DFT results

crystal, space group, case, method, remark, result, experimental value
InPS4, I-4, -, B3LYP, -, static relative permittivity 8, -
RbVHP₂O₈, Pc, temperature: 300, "Boltzmann equation in PET-OMat, on a structure that the potential relaxed and DFT didn't", -, average phonon broadening relative to mode frequency at 300 K from the BTE with a machine-learning force field 8.30 %, -
CdZnTeSe, R3m, -, "r2SCAN+rVV10 with the gap of HSE06, with independent particles", -, n_max at 1550 nm 2.64, -
Zn₂PbSiAs₄, I4̄, "temperature: 900, bands: hse06, doping: 19", "Boltzmann transport at a constant relaxation time (r2SCAN's bands fitted to HSE06's, with spin-orbit coupling)", -, "Seebeck coefficient at 900 K and an electron concentration of 10¹⁹ cm⁻³ in the constant relaxation time approximation -337 μV K⁻¹; electron conductivity effective mass at 900 K and a carrier concentration of 10¹⁹ cm⁻³ 0.23 m_0; electron Fermi-surface complexity factor (carrier density 10¹⁹ cm⁻³, T = 900 K) 2.9; n-type PF_max (900 K, τ = 10 fs) 31.4 μW/(cm K²); maximum n-type power factor along the best axis at 900 K (τ = 10 fs) 37.3 μW/(cm K²); peak σS² along the most favorable axis relative to σS² along the least favorable axis at equal n-type doping (900 K) 2.2", -
Bi₂Te₂S, R3̄m, "temperature: 600, bands: hse06, carriers: electrons, doping: 19", "strained cells' levels (r2SCAN, without spin-orbit coupling)", -, electron DP constant 5.1 eV, -
Cr3MnAl2, P4mm, -, "Meep, on r2SCAN", -, extinction ratio of the wire-grid polariser at a wavelength of 248 nm 27.8 dB; wire grid polarizer transmission (248 nm) 47 %, -
NiCo2S4, Fd-3m, -, r2SCAN, -, rigidity modulus 60 GPa; elastic modulus (E) 158 GPa, -
Li2Fe3F8, P-1, -, HSE06, -, net magnetic moment μ 0.3 μB per atom, -
SrRhF₆, P1̄, -, HSE06, -, calculated Eg (direct) 2.31 eV, -
Sb₂Se₂S, R3̄m, -, r2SCAN+D4, -, bulk modulus 33 GPa, -
Ti₄CO₅, C2/m, -, r2SCAN+rVV10, -, "ωp,mid/ωp,max (principal values) 0.83; α_sol (flat surface) 65 %; visible light transmission (VLT) at 10 nm film thickness 71 %; negative of the ratio of the real to the imaginary part of the permittivity at 633 nm 0.00; power reflection coefficient at 633 nm 19 %; reflectance difference between polarizations at 633 nm 12 points", -
MnP-type PdSi, -, -, r2SCAN, -, "r2SCAN resistivity of a square wire of width 8 nm at 300 K, including any spin-orbit correction 20.4 μΩ·cm; Drude relaxation time at 300 K (r2SCAN, with any spin-orbit correction) 11.0 fs; ρph(77 K) from Ziman's formula (r2SCAN, with any SOC correction) 2.36 μΩ·cm; ωp (r2SCAN + SOC correction, if any) 5.47 eV; (1/ρ)(dρ/dT) of the phonon-limited resistivity at 300 K in r2SCAN with any SOC correction 0.367 % per K; ratio of the largest to the smallest principal resistivity 1.39", -
NaMnSb, P4/nmm, -, r2SCAN, -, largest site-resolved magnetic moment 4.16 μB; Js 0.00 T; energy by which FM order is favored over the best competing order -328 meV per magnetic atom, "ordered moment = 4.08 μB (PbFCl type, for Mn, extrapolated to 0 K)"
Hg₂In₂Te, R3̄m, (011̄5) surface plane, r2SCAN+rVV10, -, surface energy σ 0.4 J/m2, -
Y₃IrGa₃, Cmcm, -, r2SCAN, the magnetic order is undecided, net magnetic moment μ 0.1 μB per atom, -
Bi2OSe2, C2/m, -, r2SCAN's bands fitted to HSE06's (with spin-orbit coupling), -, "energy gap Eg of the band structure used, at the HSE06+SOC level 1.11 eV", -
MgGe₂O₅, Cmcm, -, r2SCAN, -, formation energy from the elements -2.1 eV atom⁻¹, -
Sr₂P₆O₁₇, P2₁, -, r2SCAN, -, ρ_calc 3.16 g cm⁻³; formation energy ΔEcp relative to the most competing phases -10 meV/atom; cohesion energy 5.46 eV atom⁻¹, -
PtCu3, Pm-3m, -, r2SCAN, -, net magnetic moment μ 0.0 μB per atom, -
Ti₆C₂N, P4₂/mnm, -, linear response in r2SCAN, -, electron-phonon coupling parameter λel-ph 0.37, -
Sc₅Te₃, P6₃/mcm, -, r2SCAN+rVV10, the magnetic order is undecided, net magnetic moment μ 0.0 μB per atom, -
δ′-Ti₂N, -, -, "r2SCAN, at 300 K with vibrations", -, equilibrium volume at 300 K (r2SCAN + phonons) 12.68 Å³ per atom, volume = 12.58 Å³/atom (diffraction)
MgZnO2, Pna21, temperature: 300, r2SCAN, -, "maximum directional lattice thermal conductivity at 300 K from the Boltzmann transport equation with r2SCAN 28.58 W/m·K; average lattice thermal conductivity κL at 300 K without isotope scattering (Boltzmann transport equation, r2SCAN) 27.08 W/m·K; Γ_4ph/Γ_total of heat-carrying phonons at 300 K (r2SCAN, BTE) 5.5 %; phonon mean-free-path at a normalised accumulated thermal conductivity of 0.5 at 300 K (Peierls–Boltzmann equation, r²SCAN) 161.1 nm; r2SCAN phonon thermal conductivity in the a direction at 300 K from Boltzmann transport theory 24.30 W/m·K; r2SCAN lattice thermal conductivity κL in the b direction at 300 K from the phonon Boltzmann equation 24.05 W/m·K", -
stannite Cu₂ZnGeS₄, -, -, r2SCANh, -, clamped-ion dielectric permittivity ε(∞) 6.94; lowest zone-centre optical mode frequency 83 1/cm; highest Γ-point phonon frequency including LO–TO splitting 401 1/cm, "Cu2ZnGeS4 (phase not stated): electronic permittivity = 6.3 (Sellmeier extrapolation to infinite wavelength, spectroscopic ellipsometry)"
Hg₃In₂Se₆, R3, -, r2SCAN+rVV10, -, average volume per atom 29 Å³ per atom, -
Ti₂Re, P3̄m1, (011̄1) surface plane, r2SCAN, -, surface energy σ 2.4 J/m2, -
CaMgPd, Pnma, -, r2SCAN, -, lowest principal resistivity ρ_min at 300 K (phonon scattering only) 8.49 μΩ·cm, -
MnFe6Ga6, Immm, -, PBEsol, -, average volume per atom 13 Å³ per atom, -
tetragonal Nb₅Ge₃, -, (001) surface plane, r2SCAN, -, surface energy σ 2.0 J/m2, -
Mg₃MnTe₄, P4̄m2, -, HSE06, -, calculated band-gap energy 3.3 eV, -
CuAu-type In₀.₅Ga₀.₅As, -, -, HSEsol, -, formation energy from the elements -0.4 eV atom⁻¹, -
Ag₂S₃, Fdd2, -, HSE06, -, average volume per atom 26 Å³ per atom, -